Computed values

hexagonal U$_{2}$Hf [P6/mmm, No. 191] was studied in r²SCAN, where its volume equals 20.6 Å³/atom.
Within r2SCAN+U, LiFeSi2O6 [P21] is found to have a mass density of 1.36 g/cm³ and an energy relative to the most stable decomposition products of 120 meV per atom.
Within r²SCAN, tetragonal LuMnCoSi$_{2}$ [I$\bar{4}$m2, No. 119] is found to have a compression modulus of 138 GPa.
HgLiPO4 [P-421m] was studied in HSE, where its computed VBM–CBM gap equals 3.66 eV.
Ru2ClF5 [C2] was studied in r2SCAN+rVV10, where its maximum magnetic moment on an individual atom equals 0.67 μB, its saturation magnetisation μ_0M_s equals 0.22 T and its E(lowest non-FM order) − E(FM) equals 2 meV per magnetic atom.
hexagonal KCdP [P6$_{3}$/mmc, No. 194] was studied in HSEsol, where its net magnetic moment μ equals 0.00 μ_B/atom.
hexagonal KLuCdF$_{6}$ [P$\bar{6}$, No. 174] was studied in r²SCAN, where its volume equals 12.6 Å³/atom.
orthorhombic La$_{2}$GeAs [Cmcm, No. 63] was studied in r²SCAN, where its rigidity modulus equals 38 GPa and its Young's modulus equals 95 GPa.
In the lab, InPd2Dy (Fm-3m) shows a volume of 18.97 Å³/atom (diffraction). InPd2Dy [Fm-3m] was studied in GGA-PBE, where its volume equals 19.6 Å³/atom.
tetragonal MnSiN$_{2}$ [P$\bar{4}$m2, No. 115] was studied in r2SCAN+rVV10, where its net magnetic moment μ equals 0.00 μ_B/atom.
tetragonal Ca$_{2}$Sn$_{2}$Ge$_{3}$O$_{12}$ [I4$_{1}$/acd, No. 142] was studied in r2SCANh, where its volume equals 12.7 Å³/atom.
orthorhombic KAlH$_{4}$ [Cmcm, No. 63] was studied in r²SCAN, where its net magnetic moment μ equals 0.00 μ_B/atom.
orthorhombic ZnBeS$_{2}$ [Pmc2$_{1}$, No. 26] was studied in GGA-PBE, where its net magnetic moment μ equals 0.00 μ_B/atom.
triclinic C$_{2}$N$_{2}$Cl$_{4}$ [P$\bar{1}$, No. 2] was studied in r2SCAN+D4, where its computed VBM–CBM gap equals 3.35 eV.
Within r2SCAN+rVV10, triclinic Cu$_{3}$CrI$_{4}$Br$_{2}$ [P1, No. 1] is found to have a net magnetic moment μ of 0.30 μ_B/atom.
Within r2SCAN+rVV10, tetragonal CoCO$_{2}$Br$_{2}$ [I$\bar{4}$2d, No. 122] is found to have a net magnetic moment μ of 0.00 μ_B/atom.